Simulation summary

When Y2LuScO6 (P3m1, No. 156) (10% unlike-species pairs, P3m1 ordering) is calculated with PBE, the volumetric mass density is 6.363 g/cm³, the nearest-neighbor distance averaged over all atoms is 2.215 angstrom, the unit-cell edge length a is 3.584 angstrom and the cell length c is 23.16 angstrom.
We ran r2SCAN on zinc-blende CdTe (F-43m) and found that its V/N is 35.3 Å³/atom. As measured, it has a volume of 34.01 Å³/atom (diffraction).
When Ga3As2Sb (P3m1) (on the lattice of In3As2Sb) is calculated with PBE, the calculated band gap Eg is 0.00 eV.
When a freestanding sheet of Cd2SSe is calculated with HSE06, the calculated band gap Eg is 1.05 eV.
We ran HSE06@PBE on Pb2SSe (P4/mmm, No. 123) and found that its calculated band gap Eg is 0.47 eV. In the lab, PbS0.5Se0.5 (alloy, Fm-3m) shows a band gap of 0.33 eV (300 K).
We ran PBE on Tl9Sb2AsS9 (P3m1, No. 156) (under biaxial strain of +3% in the (11-20) plane, other dimensions fixed) (remark: doubtful) and found that its mh* (harmonic average over directions) is 1.459 m_0.
When CaMg2Bi2 (P-3m1, No. 164) is calculated with r2SCAN, the second-order elastic constant C33 is 68.44 GPa, the second-order elastic constant C44 is 27.11 GPa, the Poisson's ratio (Voigt–Reuss–Hill average) is 0.226, the longitudinal wave velocity of the polycrystalline aggregate is 3.636 km/s, the transverse elastic wave velocity in the polycrystal is 2.164 km/s and the Debye temperature ΘD from the average sound velocity is 229.5 K.
We ran LDA on Ni (Fm-3m, No. 225) and found that its magnetic moment is 0.61 μB/atom. In the lab, it shows a saturation moment per atom of 0.6 μB (fcc).
We ran PBE on L12 Ni3Pt and found that its V/N is 12.2 Å³/atom.
When W4SeS7 (Cm, No. 8) is calculated with PET-MAD-S 1.6+D3(BJ) (machine-learned potential), the V/N is 18.3 Å³/atom.
We ran r2SCAN on B3 AlP ([110] axis strained uniaxially by +1.6%) and found that its min. optical phonon freq. at Γ (imag. as negative) is 432.5 1/cm, its mean high-frequency relative permittivity is 7.340 and its directionally averaged long-wavelength refractive index is 2.709. Experimentally, unstrained AlP (F-43m) has an electronic permittivity of 7.5 (300 K). Experimentally, unstrained AlP (zincblende, F-43m) has a refractive index of 3 (at 500 nm).
We ran LDA on Si (Ia-3) and found that its bulk modulus is 89 GPa. In experiments on it, the bulk modulus is 117 GPa (Si-III (bc8), pressure derivative fixed at 5, compression).
We ran PBE on CsCl-type CoFe (external pressure of 1.5 GPa) and found that its magnetic moment is 2.30 μB/atom. Experimentally, Fe0.5Co0.5 (Pm-3m) at ambient pressure has a saturation moment per atom of 2.42 μB (magnetization).
When HfTiC2 (P4/mmm) is calculated with PBEsol, the D(E) averaged from about 0.2 eV below to about 0.2 eV above EF is 0.151 states/eV per atom, the mean Fermi speed is 5.316 10⁵ m/s, the Drude plasma energy ħω_p averaged over directions is 3.512 eV, the in-plane Drude plasma frequency is 3.486 eV, the bare c-axis plasma frequency ωp,c is 3.564 eV and the ⟨ρλ⟩ (orientational average) is 25.21 10⁻¹⁶ Ω m².
We ran PBEsol on a freestanding sheet of SnPtSe4 (strained +1% along both in-plane axes) and found that its ionization potential is 5.51 eV.
We ran PBEsol on Mg2ZnO3 (I4/mmm) (+1.6% biaxial strain in the (001) plane, other dimensions held) and found that its electron effective mass is 0.28 m_0.
When Sr3AsCl3 (Pm-3m, No. 221) is calculated with HSE03, the calculated band gap Eg is 2.13 eV.
We ran r2SCAN on Mg3Pb5S7Se (R3m) (+1.6% biaxial strain in the (0001) plane) and found that its V/N is 23.9 Å³/atom.
When Cs2PbSnI6 (P4/m, No. 83) ((001) biaxial strain, ε = -2.4%) is calculated with PBEsol, the V/N is 44.6 Å³/atom.
When W4Se5Te3 (Cm, No. 8) is calculated with PET-OMAD-S+D3(BJ) (machine-learned potential), the enthalpy of formation is -0.36 eV per atom.
We ran LDA on TiGeC2 (P63mc, No. 186) ((0001) biaxial strain, ε = +1.6%) and found that its unit-cell edge length a is 3.284 angstrom, its cell length c is 10.67 angstrom, its volumetric mass density is 4.817 g/cm³, its nearest-neighbor distance averaged over all atoms is 1.999 angstrom, its shortest center-to-vertex distance in the C coordination polyhedron is 1.993 angstrom and its largest C–ligand distance in the first coordination shell is 2.037 angstrom.
When GeSn2N4 (P21/m, No. 11) is calculated with PBE, the unit-cell edge length a is 8.627 angstrom, the length of lattice vector b is 3.344 angstrom, the cell length c is 8.694 angstrom, the volumetric mass density is 5.556 g/cm³, the nearest-neighbor distance averaged over all atoms is 1.939 angstrom and the lattice angle β of the conventional cell is 119.2 degrees.
We ran PBEsol on NaCuLu2O4 (I-4m2) and found that its V/N is 12.3 Å³/atom.
When Gd2CuO4 (I4/mmm, No. 139) is calculated with PBEsol (remark: doubtful), the D(E) averaged from about 0.2 eV below to about 0.2 eV above EF is 0.109 states/eV per atom and the spin polarization P close to the Fermi level is 10.22 %.
We ran SevenNet-l3i5 (machine-learned potential) on KZnAs (F-43m, No. 216) and found that its V/N is 27.6 Å³/atom. Experimentally, KZnAs (P63/mmc) has a volume of 26.43 Å³/atom (diffraction).
We ran LDA on GaAlB2N4 (Pmm2, No. 25) and found that its electron effective mass is 0.57 m_0.
When 2H-WSe2 (P63/mmc) (+1.5% biaxial strain in the (0001) plane) is calculated with PBE0, the calculated band gap Eg is 2.13 eV. In the lab, WSe2 (P63/mmc) shows a band gap of 1.2 eV (n-type).
We ran optB86b-vdW on hexagonal-diamond Ge (P63/mmc, No. 194) ((10-10) biaxial strain, ε = +1.2%) and found that its calculated band gap Eg is 0.00 eV.
When Zn2CdGa2GeO8 (Cm) (-1.5% uniaxial strain along [010]) is calculated with PBE, the strain energy is 1.304 meV/atom and the stress along the uniaxial loading direction (positive for tension) is -2.226 GPa.
We ran r2SCAN+rVV10 on Mn2IrPd (C2/m, No. 12) and found that its magnetic moment is 0.00 μB/atom.
We ran SevenNet-0 (machine-learned potential) on NaBaZrNbO6 (F-43m) and found that its enthalpy of formation is -2.85 eV per atom.
When Tl2InBiF6 (Fm-3m, No. 225) is calculated with PBEsol, the volumetric mass density is 6.791 g/cm³, the nearest-neighbor distance averaged over all atoms is 2.487 angstrom, the unit-cell edge length a is 9.390 angstrom and the mean distance d_avg of the 6 nearest atoms from the Bi site is 2.255 angstrom.